First-principles data

[DFT-r2SCAN] La₂Ir₂In in P4/mbm: shear modulus = 30 GPa, Young's modulus of elasticity = 81 GPa
[r²SCAN+rVV10] ordered Ge₀.₈₇₅Si₀.₁₂₅O₂ in Cmmm: m*_DOS,e = 0.30 m_0, valence-band DOS effective mass = 1.53 m_0, minimum interband spacing to the next-higher band over near-edge electron states = 2.02 eV, smallest principal value of the conduction-band effective mass tensor = 0.26 m_0, effective electron mass mn* in the direction of largest mass = 0.33 m_0, energy separation between the CBM and the opposite-spin conduction band edge = 0.00 eV
[DFT-r2SCAN] PtSnTe in Pbca: mass per unit volume = 10.26 g/cm3, formation energy with respect to competing phases = -97 meV/atom, cohesive energy = 4.31 eV per atom, density of states at the Fermi level = 0.06 per eV per atom
[DFT-r2SCAN] La₅Pt₁₄B₆ in P4/mmm: V/N = 16.8 A^3/atom
[r²SCAN+U+rVV10] LiNi₂ScO₄ in Cmmm: E_f = -2.24 eV per atom
[DFT-r2SCAN] Ba₂Sr₄Al₃Sb₃O₁₈ in P3̄m1: shear modulus = 113 GPa, Young's modulus of elasticity = 278 GPa
[DD-RSH-CAM with spin-orbit coupling] BaGe₄O₉ in P321: calculated band gap Eg = 7.28 eV
[r²SCAN+rVV10] AgSbS₂ in Pnma, (100) face: ionization potential (IP) = 5.98 eV
[DFT-r2SCAN] Zr₄N in Cmce: net magnetic moment μ = 0.00 μ_B/atom
[DFT-r2SCAN] spinel CdAl₂S₄: calculated minimum direct energy gap = 3.02 eV [measured: CdAl2S4 (I-4): band gap = 3.94 eV (single crystal, 85 K, transmittance and reflectance)]
[DFT-HSE06] Ag₂MgSnTe₄ in I4̄2m: calculated minimum direct energy gap = 0.84 eV
[DFT-r2SCAN] Hf₅N₆ in P3̄m1, (0001) face (remark: on (0001), O next to Hf, H to N): H₂O dissociated-state energy with the fragments next to each other (r2SCAN meta-GGA) = -1.41 eV